{"formula": "ScBi2S4Br", "sg": "C2/m", "xc": "hybrid DFT (HSE06)", "formation energy [eV per atom]": -1.0}
{"formula": "Cd4HgSeTe4", "sg": "I-4", "case": "+2.4% uniaxial strain along [110], other dimensions held", "xc": "hybrid DFT (HSE06)", "computed smallest direct gap [eV]": 1.031, "energy relative to the unstrained cell [meV/atom]": 3.676, "uniaxial stress, positive in tension [GPa]": 1.426}
{"formula": "TaRh", "sg": "Cmcm", "xc": "DFT (r2SCAN)", "density of states within about 0.2 eV of the Fermi level [states/eV per atom]": 0.661, "mean Fermi velocity [10⁵ m/s]": 3.905, "Drude plasma energy (mean over directions) [eV]": 4.465, "resistivity times mean free path, ρλ (mean over directions) [10⁻¹⁶ Ω m²]": 11.75}
{"formula": "Ni2B", "sg": "P-62m", "xc": "DFT (PBEsol)", "formation energy [eV per atom]": -0.3, "measured": "Ni2B (tetragonal, I4/mcm): formation enthalpy -63.8 kJ/mol (298 K)"}
{"formula": "SrCa2Sb2", "sg": "P-3m1", "xc": "DFT (PBEsol)", "elastic Debye temperature [K]": 212.7}
{"formula": "RbScCdF6", "sg": "P312", "xc": "mBEEF", "electron effective mass [electron masses]": 0.71}
{"formula": "InN", "sg": "F-43m", "case": "(001)-plane biaxial strain: -1.6%", "xc": "AM05", "energy relative to the unstrained cell [meV/atom]": 3.405, "mean in-plane stress, positive in tension [GPa]": -2.184}
{"formula": "In2Al5Sb7", "sg": "I-4m2", "xc": "PET-OMat-S+D3(BJ) (machine-learned potential)", "volume [Å³ per atom]": 31}
{"formula": "tetradymite-type Sb2SeTe2", "sg": "R-3m", "case": "pressurized to 3 GPa", "xc": "PBEsol+D3(BJ)-ATM", "volume [Å³ per atom]": 27, "measured": "Sb2SeTe2 (R-3m) at ambient pressure: volume 30.32 Å³/atom (302 K, diffraction)"}
{"formula": "VNbMoP3", "sg": "R3", "case": "(0001)-plane biaxial strain: -0.8%", "xc": "DFT (PBEsol)", "density of states within about 0.2 eV of the Fermi level [states/eV per atom]": 0.488, "energy relative to the unstrained cell [meV/atom]": 1.649, "mean in-plane stress, positive in tension [GPa]": -2.255}
{"formula": "Ga4N3As", "sg": "Pmm2", "xc": "TPSS", "density of states within about 0.2 eV of the Fermi level [states/eV per atom]": 0.076}
{"formula": "ordered Ca0.25Sr0.75S", "sg": "P4/mmm", "xc": "DFT (PBEsol)", "static dielectric constant": 12}
{"formula": "FePd", "sg": "I4_1/amd", "case": "+1% biaxial strain in (001), no Poisson relaxation", "xc": "DFT (PBEsol)", "remark": "without LO-TO splitting", "highest zone-center phonon [cm⁻¹]": 221}
{"formula": "WTlOI2Br2", "sg": "C2/m", "xc": "DFT (r2SCAN)", "remark": "doubtful: it includes the strain energy of another functional's geometry", "formation energy [eV per atom]": -1.0}
{"formula": "AlNiP", "sg": "P4/nmm", "xc": "hybrid DFT (HSE06)", "computed band gap [eV]": 0.0}
{"formula": "Sb3GaSe4Te2", "sg": "Cm", "xc": "r2SCAN+D3(BJ)", "volume [Å³ per atom]": 29}